Computed values

Crystal	Space group	System	Theory	Remark	Result	observed
zinc-blende GaAs	F-43m	+3% shear strain between [110] and [001]	GFN1-xTB (tight binding)	without LO-TO splitting	top zone-centre optical mode 219 cm⁻¹	unstrained GaAs (F-43m): highest zone-centre phonon 269 cm⁻¹ (far-infrared ellipsometry)
CuSbS2	No. 62	-	PBE+D3(BJ)	-	lattice parameter a 6.014 Å; unit cell dimension b 3.763 Å; unit-cell edge length c 14.17 Å; volumetric mass density 5.167 g/cm3; nearest-neighbor distance averaged over all atoms 2.325 Å	a = 6.016, b = 3.797, c = 14.499 Å (powder XRD, on the paper's own axes), density 4.95 g/cm³ (chalcostibite)
ZrTiO4	P21/m	at 6 GPa	DFT-PBE	doubtful: the cell's symmetry or starting geometry may have kept it from a lower structure	calculated direct band gap 3.011 eV	ZrTiO4 (alloy, Pbcn) at ambient pressure: band gap 3.65 eV (diffuse reflectance at room temperature)
PbFI	-	nanosheet, -1.5% in-plane biaxial strain	vdW-DF-cx	-	calculated direct band gap 2.769 eV	-